| Compound | Space group | System | lab value | Theory | Remark | Result |
|---|---|---|---|---|---|---|
| SnWO4 | P213 | - | - | r2SCAN+U+rVV10 | - | crystal density 6.43 g/cc; formation energy ΔE_cp relative to the most competing phases 84 meV/atom |
| Ag5Ir3Te6 | Cmcm, no. 63 | - | - | r²SCAN | - | volume 22.2 Å³ per atom |
| Zr3Ru2Ag2 | I4/mmm, no. 139 | - | - | r²SCAN | - | crystal density 9.00 g/cc; formation energy ΔE_cp relative to the most competing phases 57 meV/atom; cohesive energy per atom 5.45 eV/atom; total DOS at the Fermi energy 0.48 per eV per atom |
| CsTi3SnBi3 | R-3m, no. 166 | - | - | r2SCAN+rVV10 | - | formation energy from the elements -0.41 eV/atom |
| ScRe3N6 | P6322 | metal: Al | - | r²SCAN | - | reductive stability limit versus aluminum metal 0.95 V; first-step Al uptake capacity 468 mAh/g |
| B3As2P | Cmc21 | - | - | HSE06+D3 | - | computed direct band gap 1.74 eV; computed band gap with SOC 1.69 eV; crystal density 4.72 g/cc; formation energy ΔE_cp relative to the most competing phases 12 meV/atom |
| sodium trioxovanadate(V) (NaVO3) | Pbcn, no. 60 | - | NaVO3 (C2/c): band gap 3.1 eV (powder, 295 K, diffuse reflectance) | HSE | - | computed direct band gap 4.88 eV |
| ScHfZrAl | Pmmm | (010) surface | - | r²SCAN | - | surface energy σ 1.67 J/m² |
| scandium disilicide (ScSi2) | Cmcm, no. 63 | - | - | r²SCAN | - | net spin moment 0.00 μ_B/atom |
| Y2ScIrO6 | P21/c, no. 14 | - | - | HSE | - | computed direct band gap 3.74 eV |
| Rb5Ga12Ge14As8 | F-43m, no. 216 | - | - | r2SCAN+rVV10 | - | net spin moment 0.00 μ_B/atom |
| AgGaP2S6 | P21, no. 4 | - | - | r2SCAN+rVV10 | - | K_0 34 GPa |
| Th7Zr3O20 | P-1, no. 2 | - | - | r²SCAN | - | net spin moment 0.00 μ_B/atom |
| Cu2Mg10Zn13Te24 | Pm, no. 6 | - | - | r²SCAN | - | computed direct band gap 1.70 eV |
| LiNbO3-type zinc metastannate | - | (01-15) facet | - | r²SCAN | may be polar | surface energy σ 1.65 J/m² |
| Ba2(O2)(OH)2 | C2/m, no. 12 | - | - | r²SCAN | - | high-frequency dielectric constant ε_∞ (r2SCAN) 2.96 |